Simulation summary

With DFT-r2SCAN, we obtain for Li2ZnS2 [P42/nmc] a net magnetic moment of 0.00 μB per atom.
With DFT-r2SCAN, we obtain for Hf2GeTe2 [R-3m] a volume of 26.5 Å³ per atom.
Calculations on CdIr5NiMgB2 [P4_2/mnm] with DFT-r2SCAN yield a density of 15.14 g/cm³, an energy above competing phases of 39 meV/atom, a cohesive energy of 5.80 eV/atom and a states at Fermi level of 0.36 per eV per atom.
Calculations on Nb2NSe2 [R-3m] with r2SCAN+rVV10 (remark: the magnetic order is undecided) yield a largest atomic moment of 0.08 μB, a magnetisation of 0.05 T and a size of the spin polarisation at Fermi level of 15 %.
Calculations on Hf8AgC4Br8 [P-3m1] with DFT-PBEsol yield a density of 8.84 g/cm³, an energy above competing phases of 116 meV/atom and a states at Fermi level of 0.40 per eV per atom.
Calculations on the (0001) surface plane of Ti12Li6Na2B32Cl [R-3m] with DFT-r2SCAN yield a work function of 3.09 eV.
Calculations on B6AsP5 [P3m1] with DFT-r2SCAN yield a shear modulus of 167 GPa and a Young's modulus of 375 GPa.
Calculations on the (0001) surface of CaY7Si8Te24 [P312] with r2SCAN+rVV10 yield a surface energy of 0.13 J/m².
With DFT-PBEsol, we obtain for Ga2Hf6Lu4N5 [C2/m] a bulk modulus of 156 GPa.
Calculations on MoWN4H4 [P-6m2] with r2SCAN+rVV10 yield a formation energy of -0.57 eV per atom.
Calculations on SrBaSiO4 [P2_12_12_1] with DFT-PBEsol yield a net magnetic moment of 0.00 μB per atom.
With DFT-HSE06, we obtain for Ga24In7AgO48 [P1] a volume of 11.4 Å³ per atom.
When Cu2O (Pn-3m) is measured, the volume is 12.97 Å³/atom (diffraction). With r2SCAN+U+rVV10, we obtain for Cu2O [C2/m] a volume of 12.9 Å³ per atom.
With DFT-r2SCAN, we obtain for Zr4BN [Cmmm] a net magnetic moment of 0.00 μB per atom.
With r2SCAN+U+rVV10, we obtain for Cu2Ti5O12 [P21/c] a net magnetic moment of 0.00 μB per atom.
Calculations on ZnCd2MgS4 [Pc] with DFT-r2SCAN yield a density of 3.98 g/cm³, an energy above competing phases of 10 meV/atom and a cohesive energy of 3.19 eV/atom.